Simulation summary

Measurements on HfMo2 (Fd-3m) find a formation enthalpy of -19.2 kJ/mol (powder, high-temperature direct synthesis calorimetry). We ran r2SCAN on intermetallic HfMo2 (No. 194) and found that its formation energy is -0.1 eV per atom.
When the lithium silver antimonide LiAgSb (No. 216) is calculated with r2SCAN, the formation energy is -0.3 eV per atom.
When BeGeN2 (No. 115) is calculated with r2SCAN, the formation energy is -0.8 eV per atom.
We ran r2SCAN on intermetallic MgCd5Zn2 (No. 38) and found that its formation energy is 0.0 eV per atom.
When intermetallic LuNiCd5 (No. 63) is calculated with r2SCAN, the formation energy is -0.2 eV per atom.
When plumboselite (Pb3O5Se) is calculated with r2SCAN+rVV10, the formation energy is -1.2 eV per atom.
We ran LDA on CaCuSi (P63/mmc) and found that its formation energy is -0.4 eV per atom.
When the silver telluride Ag2Te3 (No. 43) is calculated with r2SCAN+rVV10, the formation energy is 0.0 eV per atom.
When the cesium rubidium mercury oxide Cs2Rb2HgO2 (No. 156) is calculated with r2SCAN, the formation energy is -0.9 eV per atom.
We ran vdW-DF-cx on GeSiBr (P-3m1) and found that its formation energy is -0.3 eV per atom.
We ran r2SCAN+rVV10 on InKIBr3 (No. 6) and found that its formation energy is -1.2 eV per atom.
We ran HSE06 on the potassium niobium nitride KNbN2 (No. 33) and found that its formation energy is -0.9 eV per atom.
When CsPt4Si4 (I4/m) is calculated with r2SCAN+rVV10, the formation energy is -0.7 eV per atom.
When BaTaO3 (Pm-3m) is calculated with r2SCAN, the formation energy is -3.1 eV per atom.
When CaCl2 (hydrophilite, Pnnm) is measured, the formation enthalpy is -2.7464 eV/atom (298 K). When α-PbO2-type CaCl2 is calculated with r2SCAN+rVV10, the formation energy is -2.8 eV per atom.
When ZrNa2TeO6 (No. 148) is calculated with r2SCAN, the formation energy is -2.2 eV per atom.
In the lab, Zr2Ga (I4/mcm) shows a formation enthalpy of -160.2 kJ/mol (powder, high-temperature direct synthesis calorimetry). When intermetallic Zr2Ga (No. 140) is calculated with r2SCAN, the formation energy is -0.5 eV per atom.
We ran r2SCAN on the strontium magnesium gallium nitride SrMg2Ga2N4 (No. 8) and found that its formation energy is -0.8 eV per atom.
We ran r2SCAN on the strontium osmium phosphide SrOs2P2 (No. 139) and found that its formation energy is -0.8 eV per atom.
We ran r2SCAN+rVV10 on RbMgBO3 (P213) and found that its formation energy is -2.7 eV per atom.
We ran r2SCAN on the indium gallium oxide In2Ga4O9 (No. 165) and found that its formation energy is -2.0 eV per atom.
When AgSb2Se3Cl (No. 2) is calculated with r2SCAN+rVV10, the formation energy is -0.4 eV per atom.
Experiment gives As2Se3 (P21/c) a formation enthalpy of -85.9 kJ/mol (at 298 K, by fluorine combustion calorimetry). When alpha-As2Se3 is calculated with r2SCAN+rVV10, the formation energy is -0.1 eV per atom.
We ran r2SCAN on the lead lanthanum oxide Pb2La2O7 (No. 227) and found that its formation energy is -2.3 eV per atom.
We ran r2SCAN+rVV10 on the cadmium gallium aluminum telluride CdGaAlTe4 (No. 82) and found that its formation energy is -0.5 eV per atom.
We ran r2SCAN on the calcium tin arsenide CaSnAs (No. 129) and found that its formation energy is -0.6 eV per atom.
We ran r2SCAN on the ruthenium phosphide RuP8 (No. 12) and found that its formation energy is -0.2 eV per atom.
We ran LDA on α-TiNBr (Pmmn) and found that its formation energy is -1.6 eV per atom.
When the potassium lead sulfide K2Pb2S3 (No. 199) is calculated with r2SCAN, the formation energy is -1.0 eV per atom.
We ran r2SCAN on the cesium lutetium fluoride Cs2LuF5 (No. 8) and found that its formation energy is -3.6 eV per atom.
When LuCuSnS3 (Cmcm) is calculated with r2SCAN, the formation energy is -1.2 eV per atom.
When the lithium radium fluoride LiRaF3 (No. 221) is calculated with HSE06, the formation energy is -3.6 eV per atom.